Computed values

Q: What does PBEsol give for a (110)-oriented film of ScS (scandium sulfide) (t ≈ 9 Å, outermost Sc atoms replaced with In)?
A: The density of electronic states g(E) within roughly 0.2 eV on either side of the Fermi level is 0.339 states/eV per atom.

Task: estimate the PBE+D3(BJ) result for orthorhombic InGaAlSb$_{3}$ (indium gallium aluminum antimonide) (Imm2, no. 44).
Answer: calculated direct band gap 0.268 eV

Q: What does PBEsol give for orthorhombic CGe$_{2}$Si$_{3}$ (100) (Imm2, no. 44) (5.4 Å thick film)?
A: The surface formation energy is 1.2 J m-2.

Q: What does PBEsol give for a neutral Si-on-Ni antisite (site 1 of 3) in Ni3IrSi4 (Pm) (32-atom cell)?
A: The average outward displacement of the defect's nearest neighbors is 0.044 Å and the largest host-atom relaxation distance is 0.272 Å.

Q: What does vdW-DF-C09 give for the (001) surface of Ni2Cu3 (Immm) (6.2 Å film) (remark: doubtful)?
A: The density of electronic states g(E) within roughly 0.2 eV on either side of the Fermi level is 1.030 states/eV per atom.

Task: estimate the optB88-vdW result for a neutral C interstitial in WRuIr2O8 (Cmmm) (24-atom cell).
Answer: density of electronic states g(E) within roughly 0.4 eV on either side of the Fermi level 0.308 states/eV per atom

Task: estimate the PBEsol result for a neutral B interstitial in hcp Ru (P63/mmc) (36-atom cell, from the pure elements) (remark: doubtful).
Answer: energy of formation 1.2 eV

Task: estimate the PBE+D3 result for rhombohedral ordered In$_{0.5}$Al$_{0.5}$GaO$_{3}$ (R3, no. 146) (remark: doubtful: it includes the strain energy of another functional's geometry).
Answer: ΔE$_{mix}$ vs. R3 InAl$_{3}$O$_{6}$ and R3 InGa$_{3}$O$_{6}$ 3.400 meV per atom

Task: estimate the HSE06@PBE result for tetragonal Ge$_{5}$Si (100) (I$\bar{4}$m2, no. 119) (4.0 Å layer with hydrogen surface passivation).
Answer: IP 5.3 eV

Task: estimate the revTPSS result for a neutral Bi vacancy in a sheet of BiSbSe$_{3}$ (35-site supercell) (remark: doubtful).
Answer: WF 5.7 eV

Task: estimate the PBEsol result for a (001)-oriented surface of orthorhombic TiSe (titanium selenide) (Pnma, no. 62) (6.2 Å thick film).
Answer: mean nearest-neighbour distance 2.525 Å, slab thickness between the outermost nuclei 5.116 Å and minimum interatomic distance 2.507 Å

Task: estimate the PBEsol result for neutral interstitial In in rhombohedral AlCInTe (R3m, no. 160) (28-site supercell).
Answer: largest host-atom relaxation distance 0.289 Å

Task: estimate the PBEsol result for C14 Mg$_{2}$Sr (P6$_{3}$/mmc, no. 194).
Answer: ΔH$_{f}$ -0.1 eV atom⁻¹
When it is measured, the formation enthalpy is -21.3 kJ/mol (MgZn2 type (C14), 298 K).

Q: What does PET-OMat-S+D3(BJ) (machine-learned potential) give for monoclinic As$_{2}$GaIn$_{2}$Sb (Cm, no. 8)?
A: The lowest zone-centre optic mode frequency (negative when imaginary) is 41.98 cm-1.

Task: estimate the PBE result for K4Sb3 (Cmcm).
Answer: ΔH$_{f}$ -0.4 eV atom⁻¹

Task: estimate the LDA result for monoclinic SeTe$_{11}$ (001) (C2, no. 5) (17.7 Å thick film) (remark: doubtful: it includes the strain energy of another functional's geometry).
Answer: surface formation energy 0.6 J m-2

Task: estimate the PBEsol result for monoclinic Cd$_{5}$PbS$_{4}$SeTe (Cm, no. 8).
Answer: calculated bandgap 1.2 eV

Q: What does PBE give for a nanosheet of ordered Si$_{0.5}$Ge$_{0.5}$C?
A: The EA is 2.6 eV.

Q: What does r2SCAN give for a neutral Al-on-Nb antisite in cubic ordered Nb$_{3}$Al$_{0.5}$Ga$_{0.5}$ (Pm$\bar{3}$, no. 200) (32-site supercell)?
A: The density of electronic states g(E) within roughly 0.4 eV on either side of the Fermi level is 0.966 states/eV per atom.

Q: What does PBE give for a Cd substitutional on Au in rhombohedral intermetallic AuAg (R$\bar{3}$m, no. 166) (doped with 12.5% cadmium)?
A: The unit cell dimension a is 2.949 Å, the unit-cell parameter c is 14.34 Å, the doped-site bond distance d$_{avg}$, averaged over the 12 nearest neighbours is 2.949 Å and the relative change in mean atomic volume is 0.850 %.

Q: What does HSE06 give for tetragonal ordered Hf$_{0.5}$Zr$_{0.25}$Ti$_{0.25}$O$_{2}$ (I$\bar{4}$, no. 82)?
A: The calculated largest energy gap near the Fermi level is 5.105 eV and the calculated gap between the highest occupied and lowest unoccupied levels is 5.105 eV.

Task: estimate the AM05 result for trigonal C$_{3}$GePb$_{3}$Sn (P3m1, no. 156) (remark: doubtful: it includes the strain energy of another functional's geometry).
Answer: ΔH$_{f}$ 1.2 eV atom⁻¹

Task: estimate the PBE+rVV10L result for trigonal Ti$_{3}$SnS$_{8}$ (titanium tin sulfide) (P$\bar{3}$m1, no. 164) (remark: doubtful: it includes the strain energy of another functional's geometry).
Answer: ΔH$_{f}$ -1.1 eV atom⁻¹

Q: What does PBEsol give for a neutral H interstitial in orthorhombic TaVO$_{5}$ (tantalum vanadium oxide) (Pnma, no. 62) (28-site supercell)?
A: The net μ$_{spin}$ per cell is 1 μ_B and the largest local magnetic moment (spin contribution) is 0.360 μ_B.

Task: estimate the PBEsol result for gamma-CMo (11$\bar{2}$0) (7.2 Å thick film).
Answer: WF 4.3 eV
In experiments on CMo (phase not stated), the work function is 3.8 eV.

Task: estimate the rSCAN result for a (100)-oriented film of Ga$_{2}$O$_{3}$ (gallium oxide) (t ≈ 12 Å, outermost Ga atoms replaced with In).
Answer: EA 4.4 eV

Task: estimate the vdW-DF result for a (100)-oriented film of intermetallic CoCuAl (t ≈ 7 Å, outermost Al atoms replaced with In).
Answer: calculated bandgap 0.0 eV

Q: What does PET-OMat-S+D3(BJ) (machine-learned potential) give for triclinic ordered Hg$_{0.25}$Zn$_{0.75}$S$_{0.5}$Se$_{0.5}$ (P1, no. 1)?
A: The mean atomic volume is 23 Å3/atom.

Q: What does SevenNet-l3i5+D3(BJ) (machine-learned potential) give for orthorhombic YF$_{3}$ (yttrium fluoride) (Pnma, no. 62) (remark: doubtful: it relaxed to a cell whose proportions differ from the given one's by over 8%)?
A: The mean atomic volume is 12 Å3/atom.
In the lab, it shows a volume of 11.95 Å³/atom (diffraction).

Q: What does PBE give for a (101)-oriented surface of tetragonal CaFe$_{2}$P$_{2}$ (calcium iron phosphide) (I4/mmm, no. 139) (3.6 Å thick film) (remark: doubtful)?
A: The surface formation energy is 1.6 J m-2.

Q: What does HSE06 give for a neutral As vacancy in monoclinic ordered Al$_{0.25}$In$_{0.25}$Ga$_{0.5}$P$_{0.75}$As$_{0.25}$ (Pm, no. 6) (32-site supercell)?
A: The calculated gap between the highest occupied and lowest unoccupied levels is 0.000 eV.

Q: What does LDA give for a neutral O vacancy (6-fold site) in orthorhombic BaPbZr$_{2}$O$_{6}$ (barium lead zirconium oxide) (Amm2, no. 38) (30-atom supercell, elemental reference states) (remark: doubtful: it includes the strain energy of another functional's geometry)?
A: The energy of formation is 6.8 eV.